DFT results

r²SCAN+rVV10 predicts that CoPtSe4 in P2/m (+3% uniaxial strain along [010]) (remark: without LO-TO splitting) has a highest optical phonon frequency at Γ of 281 cm^-1.
GGA-PBEsol gives NaFeI4 in I-4, No. 82 a net magnetization of 0.00 Bohr magnetons per atom.
EAM (force field) gives Mg2NiCu in Fm-3m, No. 225 a C11 of 74.62 GPa, a C12 of 82.81 GPa and a C44 of 50.45 GPa.
DSH gives Sn2TiS3Se3 in P3m1, No. 156 (P = 1 GPa) a theoretical E_gap of 1.20 eV.
DFT-LDA gives Cu3SbTe2S2 in Cmm2 a theoretical E_gap of 0.00 eV.
r²SCAN gives ordered Ga0.2Al0.8As in I-4m2, No. 119 a v_L (polycrystal) of 5.825 km s⁻¹, an aggregate shear-wave velocity V_S of 3.362 km s⁻¹ and an elastic Debye temperature θ_D of 391.7 K.
r²SCAN gives HfTiNi2W2 in Imm2, No. 44 (remark: without LO-TO splitting) a highest optical phonon frequency at Γ of 303 cm^-1.
HSE gives Y2PtTe in R-3m a V/N of 27.0 Å³/atom.
evGW@r²SCAN predicts that BeZn3Te4 in P-4m2, No. 115 has a theoretical E_gap of 3.12 eV.
HSE gives MgCrO2 in P4/mmm, No. 123 (remark: not the ground state; doubtful: it relaxed to a cell whose proportions differ from the given one's by over 8%) a V/N of 10.1 Å³/atom.
HSE predicts that LaTi2NiPd in I4mm, No. 107 has an E_f of -0.34 eV/atom.
r²SCAN gives Mg2Y2CuAu3 in I4mm a theoretical density of 9.201 g/cm^3, an average nearest-neighbor distance ⟨d_NN⟩ of 2.895 angstrom, a unit cell dimension a of 4.826 angstrom, a c of 13.65 angstrom and an average Cu-site bond length (9 nearest neighbors) of 2.953 angstrom.
HSE predicts that B4Al2N3P3 in C222, No. 21 has a theoretical minimum direct energy gap of 0.209 eV.
r²SCAN gives ordered MgTe0.25Se0.75 in Pm-3m, No. 221 (-1% equibiaxial strain in (111)) a minimum optical phonon frequency ω_min at the Γ point (imaginary modes negative) of 63.37 cm^-1.
DFT-LDA gives Ti4S2Se5Te in P3m1, No. 156 a near-Fermi-level density of states (DOS, window half-width ≈ 0.4 eV) of 0.436 states/eV per atom.
HSE gives GaAl3As3Sb in P3m1, No. 156 a V/N of 24.5 Å³/atom.
GGA-PBEsol predicts that Lu3GeS2 in P-3m1, No. 164 has a C33 of 138.9 GPa, a C44 of 78.03 GPa, a direction-averaged Drude plasma frequency of 4.015 eV, a ħω_p,ab of 4.234 eV, an intraband plasma energy for polarisation parallel to the c axis of 3.535 eV and a directionally averaged resistivity–mean free path product of 19.86 10⁻¹⁶ Ω m².
MACE-MPA-0 (machine-learned potential) predicts that Zn3Ge5 in R-3m (remark: doubtful: it relaxed to a cell whose proportions differ from the given one's by over 8%) has a V/N of 18.4 Å³/atom.
GGA-PBEsol predicts that TiNbCo4Al2 in Pmm2, No. 25 has an intrinsic resistivity at 300 K of 75.9 uOhm cm.
GGA-PBEsol predicts that CaInAlTe4 in P4/nbm, No. 125 (remark: doubtful) has a mean high-frequency relative permittivity of 10.72 and a long-wavelength index of refraction (isotropic average) of 3.275.
HSE12 predicts that Au6AgPd in Cmmm, No. 65 has a near-Fermi-level density of states (DOS, window half-width ≈ 0.2 eV) of 0.247 states/eV per atom.
rVV10+SOC predicts that VMnSe2 in P-4m2, No. 115 has a near-Fermi-level density of states (DOS, window half-width ≈ 0.4 eV) of 0.473 states/eV per atom, a maximum atom-resolved spin moment of 2.062 μB and a max. abs. orbital moment on a single atom of 0.030 μB.
GAM predicts that γ-CuTi-type TiAg (remark: doubtful: the average over energy may be far from the value at the Fermi level itself, and can even change the other way) has a near-Fermi-level density of states (DOS, window half-width ≈ 0.2 eV) of 0.547 states/eV per atom.
r²SCAN predicts that IrPd3Zn4 in P4/mmm, No. 123 has an intrinsic resistivity at 300 K of 6.5 uOhm cm.
GGA-PBEsol predicts that Li3Lu2ScPt3Ge3 in Imm2, No. 44 has an E_f of -0.88 eV/atom.
GGA-PBEsol predicts that Ba2TlInSb2 in Cm, No. 8 (remark: doubtful) has a m_e* of 0.44 m0.
r²SCAN predicts that anatase (TiO2) (-2% equibiaxial strain in (100)) has a minimum optical phonon frequency ω_min at the Γ point (imaginary modes negative) of 132.5 cm^-1, a lattice thermal conductivity at 300 K, averaged over x, y and z of 12.53 W/m-K, a lattice thermal conductivity perpendicular to the c axis at 300 K of 15.29 W/m-K, a c-axis lattice thermal conductivity at 300 K of 7.012 W/m-K and a directionally averaged lattice thermal conductivity at 300 K without isotope scattering of 12.58 W/m-K. When TiO2 (I41/amd) is measured, the thermal conductivity is 13.9 W/(m K) (film, 345 nm, in the basal plane, 295 K, beam-offset time-domain thermoreflectance) and the thermal conductivity is 4.3 W/(m K) (film, 345 nm, along c, 295 K, time-domain thermoreflectance). When TiO2 (anatase, I41/amd) is measured, the thermal conductivity is 5.7 W/(m K) (300 nm polycrystalline sputtered film, through-thickness, electrical conductivity below 3 S/m, pulsed light heating thermoreflectance).
GGA-PBEsol predicts that ScB3N4 in P-4m2, No. 115 (with the lattice vectors of AlB3N4) has a minimum optical phonon frequency ω_min at the Γ point (imaginary modes negative) of -25.33 cm^-1.
r²SCAN gives CaNbO3 in Imma, No. 74 a near-Fermi-level density of states (DOS, window half-width ≈ 0.4 eV) of 0.335 states/eV per atom.
mBEEF gives ScGa2AlN4 in Cmmm, No. 65 (under biaxial strain of +3% in the (010) plane, other dimensions fixed) a theoretical minimum direct energy gap of 0.489 eV.
GGA-PBEsol predicts that CsLiTe in P4/nmm, No. 129 has a theoretical density of 4.354 g/cm^3, an average nearest-neighbor distance ⟨d_NN⟩ of 3.165 angstrom, a unit cell dimension a of 4.991 angstrom, a c of 8.188 angstrom and an average Cs-site bond length (9 nearest neighbors) of 3.776 angstrom.
HISS gives Ti5Ir in Cmmm, No. 65 a theoretical E_gap of 0.00 eV.